DFT results

DFT (PBEsol) gives CdH6Hf3O4 (Fm-3m) (under 12 GPa pressure) a lattice constant a of 10.05 Å, a density of 9.383 g/cm³, a mean distance to the nearest neighbour of 1.985 Å and a mean distance from the Cd site to its 4 nearest neighbours of 2.154 Å.
DFT (PBEsol) gives ilmenite FeO3Ti a lattice constant a of 5.024 Å, a lattice constant c of 13.87 Å, a density of 4.985 g/cm³, a mean distance to the nearest neighbour of 1.922 Å, a shortest distance from O to its first shell of neighbours of 1.896 Å and a longest distance from O to its first shell of neighbours of 2.125 Å. Experiment gives it a = 5.093, c = 14.055 Å (ilmenite, 298 K, X-ray diffraction) and a density of 4.72 g/cm³ (ilmenite, from specific gravity).
DFT (PBE) predicts that CaCdZn (Ima2) ((001) biaxial strain, ε = +1.5%) has a lattice constant a of 4.856 Å, a lattice constant b of 8.136 Å, a lattice constant c of 7.458 Å, a density of 4.912 g/cm³, a mean distance to the nearest neighbour of 2.894 Å and a shortest distance from Cd to its first shell of neighbours of 2.793 Å.
PBE+U predicts that Cu2GdSn2 (P4/nmm) has a lattice constant a of 4.423 Å and a lattice constant c of 10.74 Å.
DFT (PBE) gives orthorhombic CaCl2 (Pnnm) (-2.4% biaxial strain in the (010) plane) a lattice constant a of 6.247 Å, a lattice constant b of 6.669 Å, a lattice constant c of 4.095 Å, a density of 2.160 g/cm³, a mean distance to the nearest neighbour of 2.741 Å and a shortest distance from Cl to its first shell of neighbours of 2.741 Å. Measurements on CaCl2 (Pnnm) find a = 6.261, b = 6.429, c = 4.167 Å (298 K, X-ray powder diffraction, on the paper's own axes). Measurements on unstrained CaCl2 (Pnnm) find a density of 2.15 g/cm³ (given as specific gravity).
PBE+D3(BJ) predicts that Bi4Sb2Te9 (C2/m) (+3% biaxial strain in the (001) plane) has a lattice constant a of 23.28 Å, a lattice constant b of 4.476 Å, a lattice constant c of 11.02 Å, a density of 7.293 g/cm³, a mean distance to the nearest neighbour of 3.091 Å and a shortest distance from Bi to its first shell of neighbours of 3.086 Å.
PBE+D3(BJ) predicts that VSn2NbS8 (P2/m) has a lattice constant a of 6.066 Å, a lattice constant b of 3.509 Å, a lattice constant c of 11.38 Å, a density of 4.373 g/cm³, a mean distance to the nearest neighbour of 2.489 Å and a β of the conventional cell of 90.05 °.
PBE+U predicts that F7K2RbV (P4/mbm) has a lattice constant a of 8.153 Å and a lattice constant c of 5.751 Å.
DFT (PBEsol) predicts that AlBiFe2O6 (R3) (uniaxial strain ∥ [0001]: +0.75%) has a lattice constant a of 5.188 Å, a lattice constant c of 13.96 Å, a density of 6.792 g/cm³, a mean distance to the nearest neighbour of 1.965 Å, a shortest distance from O to its first shell of neighbours of 1.911 Å and a longest distance from O to its first shell of neighbours of 2.120 Å.
DFT (PBE) gives Sr3Co8C6 (Fmmm) a lattice constant a of 5.074 Å, a lattice constant b of 9.516 Å and a lattice constant c of 15.80 Å.
PBE+D3(BJ) gives SSe7W4 (P3m1) a lattice constant a of 3.264 Å, a lattice constant c of 25.41 Å, a density of 9.350 g/cm³ and a mean distance to the nearest neighbour of 2.515 Å.
DFT (PBE) gives Au2DyNi3 (P6/mmm) a lattice constant a of 8.857 Å and a lattice constant c of 4.286 Å.
DFT-LDA predicts that CdHg2Mg2Te5 (I-4m2) ((110) biaxial strain, ε = +3%) has a lattice constant a of 4.536 Å, a lattice constant c of 32.73 Å, a density of 5.933 g/cm³, a mean distance to the nearest neighbour of 2.792 Å, a shortest distance from Hg to its first shell of neighbours of 2.808 Å and a longest distance from Hg to its first shell of neighbours of 2.812 Å.
DFT (PBEsol) gives AgIrRu2 (Pmm2) ((001) biaxial strain, ε = -0.5%) a lattice constant a of 2.699 Å, a lattice constant b of 17.62 Å, a lattice constant c of 4.793 Å, a density of 14.63 g/cm³, a mean distance to the nearest neighbour of 2.628 Å and a shortest distance from Ru to its first shell of neighbours of 2.577 Å.
DFT (PBE) predicts that Ga2In2SeTe3 (Fmm2) (uniaxial strain ∥ [010]: +3%) has a lattice constant a of 6.688 Å, a lattice constant b of 12.32 Å, a lattice constant c of 11.98 Å, a density of 5.588 g/cm³, a mean distance to the nearest neighbour of 2.766 Å and a shortest distance from Te to its first shell of neighbours of 2.683 Å.
DFT (PBEsol) gives FePt3 (P4/mmm) ((001) biaxial strain, ε = +0.75%) a lattice constant a of 3.902 Å, a lattice constant c of 3.794 Å, a density of 18.43 g/cm³, a mean distance to the nearest neighbour of 2.721 Å, a shortest distance from Pt to its first shell of neighbours of 2.721 Å and a longest distance from Pt to its first shell of neighbours of 2.759 Å. In the lab, unstrained FePt3 (isoferroplatinum, Pm-3m) shows a density of 18.41 g/cm³ (calculated from X-ray cell).